r2SCAN meta-GGA run on D019 Fe3Sn finished: mean atomic volume = 14 Å³/atom; vs lab value: volume 13.98 Å³/atom (diffraction)
r2SCAN+U run on orthorhombic CuCo2O3(OH) (Pmn2_1) finished: mean atomic volume = 9 Å³/atom
r2SCAN meta-GGA run on tetragonal Li2SrSiSe4 (I-42m) finished: mean atomic volume = 24 Å³/atom
r2SCAN meta-GGA run on hexagonal Li2Ga (P6/mmm) finished: mean atomic volume = 15 Å³/atom; vs lab value: Li2Ga (Cmcm): volume 15.83 Å³/atom (diffraction)
r2SCAN+rVV10 run on orthorhombic Pb26BeS27 (Imm2) finished: mean atomic volume = 26 Å³/atom
r2SCAN meta-GGA run on tetragonal W2ReGa (P4/nmm) finished: mean atomic volume = 15 Å³/atom
r2SCAN+rVV10 run on cubic RbNa2BiTe3 (P2_13) finished: mean atomic volume = 35 Å³/atom
r2SCAN meta-GGA run on triclinic Pd3Au3Zn2Al4 (P1) finished: mean atomic volume = 15 Å³/atom
r2SCAN meta-GGA run on tetragonal Ba5ScNb15O23F2 (I4mm) finished: mean atomic volume = 14 Å³/atom
r2SCAN meta-GGA run on Y27Ge53 (C2) finished: mean atomic volume = 22 Å³/atom
r2SCAN meta-GGA run on CaNi5 (P6/mmm) finished: mean atomic volume = 13 Å³/atom
r2SCAN+rVV10 run on SiAs2Te4 (R-3m) finished: mean atomic volume = 27 Å³/atom